| Formula | Space group | Case | Method | Remark | Result | experiment |
|---|---|---|---|---|---|---|
| Zr4AlN2 | #63 | (130) face | the study of adsorption in BEEF-vdW (on RPBE's structures) | - | σ(E_ads) of CO from the BEEF-vdW ensemble 0.25 eV | - |
| orthorhombic CaTiO3 | - | (121) face | DFT-r2SCAN | - | E_surf 1.2 J/m^2 | - |
| Ti2ZnN | Cmcm | compare: mixture | PBEsol against the same mixture relaxed again | - | formation energy with respect to competing phases (PBEsol) -15 meV per atom | - |
| Tb2Ir2Ga | #15 | neutral V_{Tb} center, Tb-rich | DFT-r2SCAN | - | formation energy E_f 3.2 eV | - |
| AuCu3-type PuAl3 | - | - | DFT-r2SCAN | - | max. atomic moment 4.93 μ_B; μ_0M_s 0.00 T; magnitude of the spin polarisation P at the Fermi energy 0.00 %; energy change from FM to the most stable non-FM ordering -177 meV per magnetic atom | - |
| KAgCO3 | #73 | - | PBE0 | - | PBE0 band gap 4.55 eV | - |
| Y4TeS2 | #166 | (10-17) face | the study of a molecule's splitting in DFT (r²SCAN, on a path from the gas that only a learned potential relaxed) | on (10−17) | dissociative adsorption barrier of gas-phase H2 (r2SCAN) 0 eV | - |
| Mg2CdZn2Se5 | I-4m2 | - | an optimally tuned hybrid (PBE-based) | - | tuned short-range exact-exchange mixing parameter 34.5 %; spread of the WF selected for tuning 2.91 Å² | - |
| diamond-cubic Ge | Fd-3m | Sb on Ge's site | a hydrogen-like model (on r²SCAN's band mass) | a hydrogen-like estimate | donor ionisation energy E_C − E_D calculated with HSE06 0.00 eV; HSE06 energy separation between the deepest defect level and the nearest band edge 0.00 eV | - |
| A15 V3Pd | - | (210) face | DFT-r2SCAN | - | E_surf 2.5 J/m^2 | - |
| Ti4Ga2AlGe5 | #119 | (116) face | DFT-PBEsol | - | work function φ 4.3 eV | - |
| CuCrAs2S6 | C2/c | - | r²SCAN+rVV10 | - | shear modulus G 18 GPa; modulus of elasticity 46 GPa | - |
| In2GeSiSe6 | #157 | - | r²SCAN+rVV10 | - | shear modulus G 18 GPa; modulus of elasticity 46 GPa | - |
| Sc17B36Sb | R-3m | (11-23) surface | DFT-r2SCAN | perhaps lowered by a distortion | E_surf 2.5 J/m^2 | - |
| SnO | #64 | - | vdW-DF3-opt2 | - | cell volume per atom 18 A^3/atom | SnO (P4/nmm): volume 17.46 Å³/atom (diffraction) |
| ZrMoN2 | #194 | ion: Cu, by: interstitial, directions: 1 | r²SCAN (on a learned potential's structures, which DFT didn't relax again where its forces were small, with any size correction from that potential's own relaxations) | - | diffusion barrier of interstitial copper along the most favourable path 1.263 eV | - |
| Ti2Ge | P63/mmc | - | DFT-r2SCAN | - | density 5.96 g/cm³; formation energy with respect to competing phases 63 meV per atom; E_coh 5.02 eV atom⁻¹; density of states at the Fermi level 0.08 per eV per atom | - |
| Cu17Sn2 | #166 | - | DFT-r2SCAN | - | cell volume per atom 13 A^3/atom | - |
| Sc4As3Se | Cmmm | neutral Se vacancy | DFT-r2SCAN | - | net moment change per monovacancy (ΔM_vac) 0.00 μ_B | - |
| CaLaFeMoO6 | Pc | - | r²SCAN+U | - | max. atomic moment 3.94 μ_B; μ_0M_s 0.29 T; energy change from FM to the most stable non-FM ordering -102 meV per magnetic atom | - |
| K2CuCl3 | #62 | - | DFT-r2SCAN | - | STH level depth 1.31 eV; E_ST(h⁺) 0.52 eV | - |
| In2HfS3 | #11 | - | DFT-r2SCAN | - | formation energy -1.1 eV atom⁻¹ | - |
| α-BiTaO4 | - | Fe_{i} center | r²SCAN, against HSE06's band edges | - | E_C − E_D 0.92 eV; acceptor level above the VBM 3.64 eV; energy separation between the deepest defect level and the nearest band edge 2.04 eV | - |
| Ti15WS32 | #166 | - | DFT-r2SCAN | - | shear modulus G 34 GPa; modulus of elasticity 85 GPa | - |